Simulation summary

We ran r²SCAN+rVV10 on MoS2Se2W (P-6m2, no. 187) and found that its volume is 19.4 Å³ per atom.
We ran DFT (r2SCAN) on rock-salt tantalum carbide and found that its volume is 11.1 Å³ per atom. Measurements on it find a volume of 11.04 Å³/atom (diffraction).
We ran rev-vdW-DF2 on barium disulfide (Cmce, no. 64) and found that its volume is 29.5 Å³ per atom. Measurements on BaS2 (C2/c) find a volume of 29.04 Å³/atom (diffraction).
When Ca2GeSe4 (Pnma, no. 62) is calculated with DFT (r2SCAN), the volume is 29.1 Å³ per atom.